Computed values

TaNi3Cu3Ga (Pmmm), -2.4% uniaxial strain along [100] by PBEsol => computed band gap E_g 0.00 eV
YAlO3 (yttrium orthoaluminate) (R-3c, no. 167) by LDA => computed band gap E_g 5.06 eV
Sr2Pd2In (C2/c, no. 15), +1.6% uniaxial strain along [001], other dimensions held by r2SCAN => computed band gap E_g 0.00 eV
CaF2-type cobalt disilicide, -1.2% biaxial strain in the (001) plane by PW91 => computed band gap E_g 0.00 eV
Ba2ZrTiO6 (Pmm2, no. 25) by HSE06 => computed band gap E_g 3.85 eV; vs observed: Ba2ZrTiO6 (alloy, Pm-3m): band gap 3.3 eV (diffuse reflectance)
rocksalt titanium monoboride by PW91 => computed band gap E_g 0.00 eV; vs observed: TiB (Pnma): band gap 0 eV (a metal, no gap)
WGe2SiO8 (Imm2), at 4 GPa by rSCAN => computed band gap E_g 0.00 eV
ordered W0.375Mo0.625N (Pm, no. 6) by r²SCAN+SOC => computed band gap E_g 0.00 eV
PdAuPb4Sb4 (C222, no. 21), on the lattice of PdAuSn4Sb4 by PBEsol => computed band gap E_g 0.00 eV
NaCd (Pmmn, no. 59), +1.2% uniaxial strain along [100] by PBEsol => computed band gap E_g 0.00 eV
chalcopyrite copper gallium sulfide (I-42d, no. 122) by PBEsol (remark: doubtful) => computed band gap E_g 0.71 eV; vs observed: band gap 2.4 eV
ordered Ga0.5Al0.5As (P3m1, no. 156) by HSE06@PBE => computed band gap E_g 1.46 eV
Ga2AlN3 (Cmc21, no. 36), -2.4% biaxial strain in the (001) plane by HSE06@PBE => computed band gap E_g 4.10 eV; vs observed: Ga2AlN3 (alloy, P63mc): band gap 4.09 eV (film, photoluminescence peak)
AlTaC2 (P63mc, no. 186) by LDA => computed band gap E_g 0.63 eV
Sb2SeTe2, atomically thin sheet, -1.5% uniaxial strain along a shortest lattice vector by PBEsol => computed band gap E_g 0.79 eV
ordered Ba0.25Ca0.75O (C2/m, no. 12) by HSE06@PBE => computed band gap E_g 4.73 eV
ZrTiInC (P-6m2, no. 187) by LDA => computed band gap E_g 0.00 eV
ZnAl2P2I2 (C2, no. 5), -2% biaxial strain in the (001) plane by HSE06@PBE => computed band gap E_g 1.90 eV
CdGeN2 (P3m1), +1% biaxial strain in the (0001) plane by rSCAN => computed band gap E_g 0.00 eV
rhombohedral lanthanum aluminate, at 12 GPa by HSE06 => computed band gap E_g 5.42 eV; vs observed: LaAlO3 (R-3c) at ambient pressure: band gap 5.6 eV (single crystal, optical measurement)
Sc3BAl2N6 (Amm2, no. 38) by r2SCAN => computed band gap E_g 1.22 eV
Ag3AsSe3 (R3c, no. 161) by r2SCAN => computed band gap E_g 0.98 eV
RuAl3 (R-3m, no. 166) by r2SCAN => computed band gap E_g 0.00 eV
cubic perovskite potassium niobate, -2.4% uniaxial strain along [111], other dimensions held by GW (G0W0@PBE) => computed band gap E_g 2.43 eV